Simulation summary

MnTiF6 in Fm-3m, +2% uniaxial strain along [111]
functional: r²SCAN
volume: 15.6 Å³ per atom

AgAu2Zn in P4/mmm, under 12 GPa pressure
functional: MS-B86bl
volume: 15.1 Å³ per atom

NiAs-type FeTe
functional: r²SCAN-L
remark: doubtful
volume: 19.2 Å³ per atom
experiment: volume = 17.67 Å³/atom (diffraction)

AlCdGeN3 in P21
functional: SevenNet-l3i5 (machine-learned potential)
volume: 12.5 Å³ per atom

Al5As3InP3 in P3m1, biaxial ε∥ = -2%, (0001) plane
functional: r²SCAN+D3(BJ)
volume: 21.6 Å³ per atom

ILi in P-3m1, +1% [1-100] uniaxial strain
functional: LDA
volume: 29.8 Å³ per atom
experiment: unstrained ILi (Fm-3m): volume = 27.00 Å³/atom (diffraction)

Mn4RuTa in F-43m
functional: rVV10
volume: 12.6 Å³ per atom

Mg3S2Te2Zn in R3m
functional: GGA-PBEsol
volume: 26.4 Å³ per atom

Ge2Pt in Fm-3m
functional: r²SCAN+rVV10
volume: 18.0 Å³ per atom
experiment: Ge2Pt (Pnnm): volume = 17.39 Å³/atom (diffraction)

Se2Te4W3 in P3m1
functional: rVV10
volume: 25.4 Å³ per atom

Al3GaN2P2 in Cmm2
functional: HISS
volume: 14.7 Å³ per atom

CoS2Ti in P-31m
functional: PET-OMat-S (machine-learned potential)
volume: 14.8 Å³ per atom

La3O4Br in P4/mmm
functional: r²SCAN+D3(BJ)-ATM
volume: 19.8 Å³ per atom

NiRhSc2 in P4/mmm
functional: HISS
volume: 16.0 Å³ per atom

KBaP in F-43m
functional: AFQMC
volume: 36.5 Å³ per atom

ordered Mg0.75Zn0.25Te in P-43m
functional: PET-OMAD-S (machine-learned potential)
volume: 31.9 Å³ per atom

Pb7Si3 in R3m
functional: BEEF-vdW
volume: 35.9 Å³ per atom

TaV4Zr in F-43m
functional: HSE
volume: 15.4 Å³ per atom

Ti3TaGa2C2 in P3m1
functional: r²SCAN+D3(BJ)-ATM+SOC
volume: 13.6 Å³ per atom

BaF6Si in R-3m, +2% [0001] uniaxial strain
functional: HSE
volume: 13.5 Å³ per atom
experiment: unstrained BaF6Si (R-3m): volume = 13.08 Å³/atom (diffraction)

LaMg2Pt2 in I4/mmm
functional: HSE
volume: 21.2 Å³ per atom

CoNiZr2 in P21/m, biaxial ε∥ = +1%, (001) plane
functional: r²SCAN
volume: 16.3 Å³ per atom

Al2GaGeLa2 in P-6m2, biaxial ε∥ = +0.5%, (0001) plane
functional: HSE
volume: 24.1 Å³ per atom

Mo2O3 in R-3c
functional: GGA-PBEsol
volume: 10.3 Å³ per atom